According to PBE, rock-salt SnAs (Fm-3m) has a B<sub>0</sub> of 63 GPa.
According to PBEsol, SnSi2 (P1) (on the lattice of GeSi2) has a ⟨d<sub>NN</sub>⟩ of 2.344 angstrom and an average of the 4 shortest interatomic distances from the Sn site of 2.478 angstrom.
At the optB88-vdW level, NbS<sub>2</sub> (P-3m1) (biaxially strained by +1% in the (0001) plane) shows a lowest zone-center optical phonon frequency (negative if imaginary) of 188.4 cm^-1.
At the PBEsol level, Nb<sub>2</sub>Hf<sub>2</sub>CN<sub>3</sub> (I4/mmm) (pressurized to 10 GPa) shows a theoretical band gap of 0.00 eV.
At the PET-OMAD-S (machine-learned potential) level, Li<sub>9</sub>Ge<sub>4</sub> (P6<sub>3</sub>/mmc) shows a B<sub>0</sub> of 35 GPa.
According to PBEsol, Ni<sub>9</sub>Mo<sub>2</sub>Ti (R3m) (uniaxial strain ∥ [0001]: +1%) has a cell length a of 5.004 angstrom, a lattice parameter c of 19.06 angstrom, a density of 9.257 g/cm3, a ⟨d<sub>NN</sub>⟩ of 2.483 angstrom, a distance from nickel to the closest atom in its first coordination shell of 2.452 angstrom and a d<sub>max</sub> from Ni to its first coordination shell of 2.655 angstrom.
According to PBE+D4, CuAgCl<sub>2</sub> (P3m1) (pressurized to 2 GPa) has a theoretical smallest direct gap of 0.340 eV.
According to PET-MAD-S 1.6 (machine-learned potential), A15 Ti3Ir (Pm-3n) (-2.4% uniaxial strain along [111], other dimensions held) (remark: without LO-TO splitting) has a highest optical phonon frequency at Γ of 319 cm^-1.
According to PBEsol, Cd<sub>2</sub>Au<sub>3</sub> (C2/m) (uniaxial strain ∥ [010]: +0.5%) has a theoretical band gap of 0.00 eV.
According to r2SCAN0, AlScN<sub>2</sub> (Pna2<sub>1</sub>) has a theoretical band gap of 5.41 eV.
According to PBE, ScPb2NbO6 (Amm2) (+1% biaxial strain in the (100) plane) has a theoretical band gap of 2.85 eV. Experimentally, unstrained ScPb2NbO6 (alloy, Pm-3m) has a band gap of 3.2 eV (optical absorption edge).
According to PBE, corundum-type In2O3 (R-3c) has a structural energy difference relative to the Pbca form of -11.63 meV/atom.
According to HSE06+D3(BJ), stannite-type GaZn<sub>2</sub>CuS<sub>4</sub> (uniaxial strain ∥ [001]: +2%) has a theoretical band gap of 2.66 eV.
According to PBEsol, TaSiAs (P4/nmm) has a near-Fermi-level density of states (DOS, window half-width ≈ 0.2 eV) of 0.243 states/eV per atom.
At the rev-vdW-DF2 level, 2H-WTe<sub>2</sub> (biaxially strained by +0.75% in the (0001) plane) shows a strain energy of 1.262 meV/atom and an average in-plane normal stress (+ tensile, − compressive) of 1.101 GPa.
At the r2SCAN level, a sheet of CoCl2 (-1.5% uniaxial strain along a shortest lattice vector) shows a net magnetization of 1.00 μB per atom.
According to MACE-MPA-0 (machine-learned potential), FeAs (P6<sub>3</sub>/mmc) (remark: not the ground state; without LO-TO splitting) has a highest optical phonon frequency at Γ of 236 cm^-1.
According to r2SCAN+rVV10, CoSe (Fm-3m) (pressurized to 3 GPa) has a near-Fermi-level density of states (DOS, window half-width ≈ 0.2 eV) of 0.954 states/eV per atom and a Fermi-surface average of v<sub>F</sub> of 5.136 10⁵ m/s.
At the PBEsol level, a sheet of MoS<sub>3</sub> shows a ⟨d<sub>NN</sub>⟩ of 2.189 angstrom, a thickness d from the bottommost to the topmost atom of 6.150 angstrom, a cell length a of 4.448 angstrom, a b-axis lattice constant of 7.541 angstrom and a mean first-shell distance at the S site of 2.264 angstrom.
According to revPBE, NbTa<sub>2</sub>N<sub>3</sub> (P-62m) has a cell volume per atom of 11.7 A^3/atom.
At the PBE level, CeAsO (P4/nmm) shows a net magnetization of 0.21 μB per atom.
According to r2SCAN, SnSi<sub>4</sub> (R3m) (ε<sub>biax</sub> = +1.5% in the (0001) plane, all other strains zero) has a strain energy of 6.226 meV/atom and an average in-plane normal stress (+ tensile, − compressive) of 2.815 GPa.
At the EAM (force field) level, L12 Cu3Ag (Pm-3m) (+1% biaxial strain in the (001) plane) shows a lowest zone-center optical phonon frequency (negative if imaginary) of 123.1 cm^-1.
At the PET-MAD-S 1.6+D3(BJ) (machine-learned potential) level, marcasite-type RuSb<sub>2</sub> (biaxially strained by +2.4% in the (001) plane) (remark: without LO-TO splitting) shows a highest optical phonon frequency at Γ of 222 cm^-1.
According to HSE06, a sheet of VOCl (remark: doubtful: this k-mesh is coarse for a metal) has a valence band maximum below the vacuum level of 7.17 eV.
According to PBEsol, Cu<sub>3</sub>CdO<sub>4</sub> (Pm) (pressurized to 15 GPa) has a density of 7.719 g/cm3, a ⟨d<sub>NN</sub>⟩ of 1.927 angstrom, a distance from oxygen to the closest atom in its first coordination shell of 1.853 angstrom, a d<sub>max</sub> from O to its first coordination shell of 2.218 angstrom and a (V − V<sub>0</sub>)/V<sub>0</sub> of -16.30 %.
At the GFN1-xTB (tight binding) level, Al<sub>2</sub>GaP<sub>3</sub> (Cmc2<sub>1</sub>) (Cmc21 ordering, 56% unlike pairs) shows a relative energy E<sub>rel</sub> (reference: Cm ordering) of -4.844 meV/atom.
At the optB88-vdW level, α-Hg (R-3m) (remark: doubtful: it relaxed to a cell whose proportions differ from the given one's by over 8%) shows an elastic modulus C<sub>11</sub> of 64.30 GPa, an elastic modulus C<sub>12</sub> of 57.58 GPa, an elastic modulus C<sub>13</sub> of 19.07 GPa, an elastic modulus C<sub>33</sub> of 38.81 GPa and an elastic modulus C<sub>44</sub> of -13.41 GPa. In experiments on it, the C11 is 36 GPa (rhombohedral, single crystal, 83 K), the C12 is 28.9 GPa (rhombohedral, single crystal, 83 K, adiabatic), the C13 is 30.3 GPa (trigonal, single crystal, solid mercury), the C33 is 50.5 GPa (rhombohedral, single crystal, 83 K, adiabatic) and the C44 is 12.9 GPa (trigonal, single crystal, solid mercury).
At the HSE06@PBE level, MoWO<sub>6</sub> (P4/mmm) (pressurized to 9 GPa) shows a theoretical smallest direct gap of 1.837 eV.
According to PBEsol, cubic HfO<sub>2</sub> (Fm-3m) (pressurized to 4 GPa) has a cell length a of 5.019 angstrom, a density of 11.06 g/cm3, a ⟨d<sub>NN</sub>⟩ of 2.173 angstrom and an average of the 8 shortest interatomic distances from the Hf site of 2.173 angstrom. Experimentally, HfO2 (cubic, Fm-3m) at ambient pressure has a = 5.11 Å. Experimentally, HfO2 (fluorite, Fm-3m) at ambient pressure has a density of 10.3 g/cm³ (high-temperature phase).
At the PBE level, Ga<sub>3</sub>AlO<sub>6</sub> (Cm) (remark: doubtful: it includes the strain energy of another functional's geometry) shows a formation energy from the elements of -2.15 eV per atom.
At the PBE+D3(BJ) level, WNbS3Se (P3m1) shows a near-Fermi-level density of states (DOS, window half-width ≈ 0.2 eV) of 0.457 states/eV per atom.